DFT results

MoSeTe, two-dimensional (2D) nanosheet | HSE06 | computed lowest direct bandgap: 1.929 eV
orthorhombic Ta<sub>2</sub>NbCN<sub>2</sub> (Amm2) | PBEsol | electronic density of states near the Fermi level (within about 0.4 eV): 0.249 states/eV per atom
B6 Fe4 Ni1 Pt1 (Amm2), SL with (m, n) = (1, 1) | LDA | magnetization M: 0.18 μB per atom
tetragonal Ba<sub>4</sub>BiSb (I4mm), 1/1 superlattice | WC | transverse sound velocity v<sub>t</sub> of the polycrystalline aggregate: 1.667 km/s | Debye temperature from elastic wave velocities: 159.1 K
rhombohedral K<sub>2</sub>ClBr (R-3m) | PBEsol+D3(BJ) | atomic volume: 30.5 Å^3/atom
boron nitride, two-dimensional (2D) nanosheet, 180°-twisted bilayer, N-on-B stacking | non-SCC DFTB+LJ (tight binding) | computed lowest direct bandgap: 3.951 eV
monoclinic yttrium tantalate (P2<sub>1</sub>) | PBE | ΔH<sub>f</sub>: -3.18 eV per atom; vs experiment: YTaO4 (M' monoclinic, P2/c): formation enthalpy = -2067 kJ/mol (powder, 298 K, oxide melt solution calorimetry with literature oxide enthalpies)
Sn2Pb2S2SeTe (Pm), 2 + 2 superlattice | PET-OMAD-S (machine-learned potential) | arithmetic mean of the Voigt and Reuss shear moduli: 16.02 GPa | Hill-averaged Young's modulus: 41.99 GPa | frequency of the highest optical mode at Γ in the computed cell: 209.7 1/cm
NaLiClI (R3m) | LDA | computed band-gap energy: 3.00 eV
body-centered tetragonal indium | PBEsol | computed band-gap energy: 0.00 eV; vs experiment: band gap = 0 eV (a metal, no gap)
orthorhombic InAlAsSb (Pmm2) | PBE | unit cell dimension a: 4.354 angstrom | b: 4.400 angstrom | c-axis length: 6.191 angstrom | ρ: 4.739 g/cm3 | avg. NN distance r<sub>NN</sub>: 2.617 angstrom | mean nearest-neighbour (NN) distance of arsenic for a coordination number of 4: 2.621 angstrom
molybdenum diselenide, two-dimensional (2D) nanosheet | PBEsol | CBM depth below vacuum: 3.78 eV
PtNiSi2 (Pmn21) | PBE | ΔH<sub>f</sub>: -0.58 eV per atom
trigonal ZnHg<sub>2</sub>STe<sub>2</sub> (P3m1) | HSE06 | computed band-gap energy: 0.00 eV
ferroelectric LiTaO3 (R3c) | HSE06@PBE | computed band-gap energy: 5.75 eV; vs experiment: band gap = 4.7 eV
trigonal Cs<sub>2</sub>MgCdBr<sub>6</sub> (P-3m1), 1/1 superlattice | LAK (remark: doubtful) | hole effective mass m<sub>h</sub>* harmonically averaged over directions: 1.406 mₑ